With DFT-LDA, we obtain for Sc3Cu2Zn [P4/mmm] a volume of 16 Å³/atom.

With HSE06+D3, we obtain for COS [R3m] (at 4 GPa) a calculated minimum direct band gap of 5.727 eV.

Calculations on PbZn4S3Se2 [Imm2] with HSE06 hybrid DFT yield a calculated minimum direct band gap of 2.277 eV and a mh* (harmonic average over directions) of 0.945 mₑ.

With r2SCAN meta-GGA, we obtain for PtNiGeSi [P4mm] an E_form of -0.3 eV atom⁻¹.

With DFT (PBEsol), we obtain for Fe3CoMn2 [C2/m] (remark: doubtful) a lowest optical phonon frequency at Γ (imaginary shown as negative) of 193.8 cm^-1.

Calculations on RuPdPt6Ge4 [Pm] with SevenNet-0 (machine-learned potential) yield an incompressibility of 163 GPa.

With PET-OMat-S (machine-learned potential), we obtain for Nb3W2 [C2/m] (remark: without LO-TO splitting) a highest optical phonon frequency at Γ of 244 cm^-1.

With r2SCAN meta-GGA, we obtain for D019 Fe3Ga (under biaxial strain of -3% in the (0001) plane, other dimensions fixed) (remark: doubtful: the average over energy may be far from the value at the Fermi level itself, and can even change the other way) a density of states within about 0.2 eV of the Fermi energy of 0.437 states/eV per atom.

With HSE06 hybrid DFT, we obtain for Tl2BiO5 [C2/c] a calculated band gap of 0.0 eV.

With GW (G0W0@HSE06), we obtain for α-YSF [P4/nmm] a calculated band gap of 3.0 eV.

Calculations on ordered Mg0.5Zn0.5O [R-3m] with MACE-MPA-0+D3(BJ) (machine-learned potential) yield a ΔE (vs. Pna21 phase) of -10.84 meV atom⁻¹.

Calculations on ZrRh8 [I4/mmm] with PET-OMat-S (machine-learned potential) (remark: without LO-TO splitting) yield a highest optical phonon frequency at Γ of 213 cm^-1.

With r2SCAN-L, we obtain for ordered Ge0.75Sn0.25 [Fm-3m] (remark: doubtful) a mean Fermi speed of 10.39 10⁵ m/s.

With r2SCAN+D3(BJ), we obtain for Se [Cmme] (at 3 GPa) a volume of 26 Å³/atom. Experiment gives Se (P21/c) at ambient pressure a volume of 29.81 Å³/atom (299 K, diffraction).

Calculations on MoReS4 [P-6m2] (lattice parameters set to MoReSe4 values) with vdW-DF-cx yield a density of states within about 0.2 eV of the Fermi energy of 0.447 states/eV per atom.

With r2SCAN+D3(BJ), we obtain for Pd3SeS3Te2 [P3m1] (lattice parameters set to Pt3SeS3Te2 values) an average nearest-neighbor distance of 2.517 angstrom and a mean bond length between the Pd site and its 6 nearest neighbours of 2.531 angstrom.